Compound, Space group, System, measured, Method, Remark, Result
orthorhombic Cu2S4SnZn, #26, -, "Cu2S4SnZn (I-4): formation enthalpy -468 kJ/mol (at 298 K, by reaction calorimetry from simple sulphides)", r2SCAN meta-GGA, -, formation energy -0.54 eV per atom
orthorhombic Fe13Ni, #38, "+1.5% biaxial strain in the (100) plane, other dimensions held", -, DFT (PBEsol), doubtful, DOS within ~0.4 eV of EF 1.207 states/eV per atom; spin polarisation near the Fermi level 4.74 %; highest spin magnetic moment among all atomic sites 1.768 Bohr magnetons; E_strained − E_unstrained 9.115 meV/atom; average in-plane stress (tensile positive) 9.144 GPa
tetragonal Mn2P, #140, -, -, DFT (PBEsol), -, DOS within ~0.4 eV of EF 1.258 states/eV per atom
hexagonal BaSb, #187, -, -, DFT-LDA, -, formation energy -0.99 eV per atom
monoclinic Ca2Ga3GeN4Sr2, #6, -, -, DFT (PBEsol), -, volume per atom 16.8 Å³ per atom
WC-type CMo, -, +1.8% shear strain between [0001] and [11-20], -, HSE06 hybrid DFT, -, DOS within ~0.2 eV of EF 0.154 states/eV per atom; Fermi-surface average of vF 6.428 10⁵ m/s; E_strained − E_unstrained 3.066 meV/atom; shear stress σs 5.386 GPa
monoclinic C3Si7, #8, -, -, PET-OMat-S (machine-learned potential), -, volume per atom 13.7 Å³ per atom
trigonal Hg2S7SeZn6, #156, -, -, MACE-MPA-0 (machine-learned potential), -, bulk modulus B 61 GPa